Simulation summary

1. LiBO$_2$ (lithium metaborate) (R-3m): HSE calculated smallest valence-to-conduction band separation at the same k-point 10.35 eV; vs experimental value: LiBO2 (P21/c): optical gap = 7.56 eV (vacuum-UV transmission cutoff)